* ordered In0.25Ga0.75Sb0.25As0.75 (Pm): HSEsol+SOC calculated band gap E_g 0.33 eV
* Ga2AlAs2Sb5 (R3m): DFT (LDA) calculated band gap E_g 0.00 eV
* WAl3 (Pm-3m), in the TiAl3 lattice: DFT-HSE06 calculated band gap E_g 0.00 eV
* ordered GeS0.4Se0.4Te0.2 (R3m): DFT-r2SCAN calculated band gap E_g 0.32 eV
* scheelite-type LuVO4, (110) in-plane biaxial strain of +2.4%, no out-of-plane cell relaxation: optB88-vdW calculated band gap E_g 2.51 eV; vs measured: unstrained LuVO4 (I41/amd): band gap = 3.76 eV (optical absorption)
* ICl3 (P-1), pressure: 2 GPa: HISS calculated band gap E_g 3.18 eV
* Y3N (R-3c): DFT-HSE06 calculated band gap E_g 0.00 eV
* SnPt2S4Se2 (P3m1), +1.5% uniaxial deformation along [1-100]: DFT (LDA) calculated band gap E_g 0.33 eV